Simulation summary

Task: estimate the PBE+D3(BJ) result for a sheet of Sb2Se2Te (two layers, turned 180°, Se over Te).
Answer: binding energy of the two layers 0.240 J/m²

Q: What does DFT (LDA) give for CuNiInSb (space group P21, No. 4) ((2,2) superlattice)?
A: The density of states within about 0.4 eV of the Fermi level is 0.367 states/eV per atom.

Task: estimate the DFT-r2SCAN result for Zn3SSe2 (space group I-4m2, No. 119).
Answer: lattice constant a 3.940 Å, lattice constant c 16.71 Å, density 4.943 g/cm³, mean distance to the nearest neighbour 2.400 Å and mean distance from Zn to its 4 nearest neighbours 2.413 Å

Q: What does DFT-PBEsol give for LuScPBi (space group P21/m, No. 11) ((2,2) superlattice)?
A: The density of states within about 0.4 eV of the Fermi level is 0.446 states/eV per atom.

Task: estimate the PBE+D3(BJ) result for a two-dimensional crystal of TiSe2.
Answer: lattice constant a 3.480 Å, mean distance to the nearest neighbour 2.549 Å and height between the outermost atoms 3.137 Å

Q: What does rigid-ion Morse (force field) give for GdScO3 (space group P3m1, No. 156) ((1,1) superlattice) (remark: doubtful: it relaxed to a cell whose proportions differ from the given one's by over 8%)?
A: The volume is 14.1 Å³ per atom.
In experiments on GdScO3 (Pnma), the volume is 12.47 Å³/atom (diffraction).

Task: estimate the PET-MAD-S 1.6 (machine-learned potential) result for Ag5CuInSn (space group Pmm2, No. 25) ((1,1) superlattice).
Answer: energy of formation 0.03 eV per atom

Q: What does DFT (LDA) give for PdBr2 (space group R-3m, No. 166) (remark: doubtful)?
A: The density of states within about 0.4 eV of the Fermi level is 1.216 states/eV per atom.